{"formula": "Na2ScSbS4", "sg": "P2/m", "xc": "PET-OMat-S (machine-learned potential)", "remark": "without LO-TO splitting", "highest optical phonon frequency at Γ [cm^-1]": 290}
{"formula": "FrAgSnCl₂F₄", "sg": "No. 5", "case": "under biaxial strain of -0.8% in the (001) plane", "xc": "DFT-PBEsol", "strain energy [meV atom⁻¹]": 0.287, "half-trace of the in-plane stress tensor (compression negative) [GPa]": -0.251}
{"formula": "Mn₂Au₅Si (manganese gold silicide)", "sg": "No. 55", "xc": "DFT-r2SCAN", "density of electronic states g(E) within roughly 0.4 eV on either side of the Fermi level [states/eV per atom]": 0.373, "spin polarization around the Fermi energy [%]": -27.11, "maximum spin magnetic moment on a single atom [Bohr magnetons]": 4.397}
{"formula": "Ni3GeS4", "sg": "Pmm2", "xc": "PBEsol+DMFT", "max. long-lived d moment (PM state) [Bohr magnetons]": 0.265, "maximum instantaneous local moment of a d shell [Bohr magnetons]": 1.088, "mass enhancement m*/m": 1.724}
{"formula": "Ge3Si2C", "sg": "P3m1", "case": "+2% biaxial strain in the (10-10) plane", "xc": "DFT-PBEsol", "density of electronic states g(E) within roughly 0.4 eV on either side of the Fermi level [states/eV per atom]": 0.165, "strain energy [meV atom⁻¹]": 8.588, "half-trace of the in-plane stress tensor (compression negative) [GPa]": 3.825}
{"formula": "Rb2MgHgF6", "sg": "Fm-3m", "xc": "DFT-r2SCAN", "mean atomic volume [Å³/atom]": 15.7}
{"formula": "La₂CrAlO₆ (lanthanum chromium aluminum oxide)", "sg": "No. 123", "xc": "DFT-HSE06", "remark": "not the ground state", "mass density [g/cc]": 6.737, "mean nearest-neighbour (NN) spacing [Å]": 2.050, "cell length a [Å]": 5.394, "lattice parameter c [Å]": 3.835, "mean bond length between the La site and its 12 nearest neighbours [Å]": 2.702}
{"formula": "alpha-Sn", "sg": "Fd-3m", "case": "+1.5% shear strain between [001] and [110]", "xc": "MACE-MPA-0 (machine-learned potential)", "strain energy [meV atom⁻¹]": 0.304, "τ [GPa]": 0.181}
{"formula": "AsSb", "sg": "No. 11", "xc": "HSE12s", "remark": "doubtful: it includes the strain energy of another functional's geometry", "energy relative to the C2/m phase [meV atom⁻¹]": 55.69}
{"formula": "ordered In₀.₂Al₀.₈As₀.₂Sb₀.₈", "sg": "No. 44", "xc": "B3LYP", "calculated E_gap [eV]": 1.90}
{"formula": "Ba₂DyBiO₆ (barium dysprosium bismuth oxide)", "sg": "No. 225", "case": "external pressure of 2 GPa", "xc": "DFT-PBEsol", "cell length a [Å]": 8.543, "mass density [g/cc]": 7.907, "mean nearest-neighbour (NN) spacing [Å]": 2.300, "shortest Ba–neighbor distance in the first coordination shell [Å]": 3.020, "longest Ba bond length in the first coordination shell [Å]": 3.020, "relative volume variation [%]": -1.545, "observed": "Ba2DyBiO6 (Fm-3m) at ambient pressure: a = 8.583 Å (diffraction)"}
{"formula": "COTe", "sg": "R3m", "case": "at 0.5 GPa", "xc": "HSE06+D3", "cell length a [Å]": 6.760, "lattice parameter c [Å]": 6.224, "mass density [g/cc]": 3.147, "mean nearest-neighbour (NN) spacing [Å]": 1.413, "shortest O–neighbor distance in the first coordination shell [Å]": 1.157, "longest O bond length in the first coordination shell [Å]": 1.157}
{"formula": "EuAg4Sn", "sg": "F-43m", "xc": "DFT-r2SCAN", "density of electronic states g(E) within roughly 0.2 eV on either side of the Fermi level [states/eV per atom]": 0.512, "spin polarization around the Fermi energy [%]": 88.78, "maximum spin magnetic moment on a single atom [Bohr magnetons]": 6.520}
{"formula": "Ti₆Cd₂P (titanium cadmium phosphide)", "sg": "No. 189", "xc": "DFT-PBEsol", "mean atomic volume [Å³/atom]": 16.9}
{"formula": "C10H4N4S4", "sg": "P21/c", "xc": "r2SCAN+rVV10", "calculated smallest direct gap [eV]": 1.671, "observed": "optical gap 2.61 eV (powder, diffuse reflectance)"}
{"formula": "B20 RuGe", "sg": "P213", "case": "+1.5% uniaxial strain along [001], other dimensions held", "xc": "PET-OMat-S (machine-learned potential)", "strain energy [meV atom⁻¹]": 2.315, "uniaxial normal stress (compression negative) [GPa]": 3.275}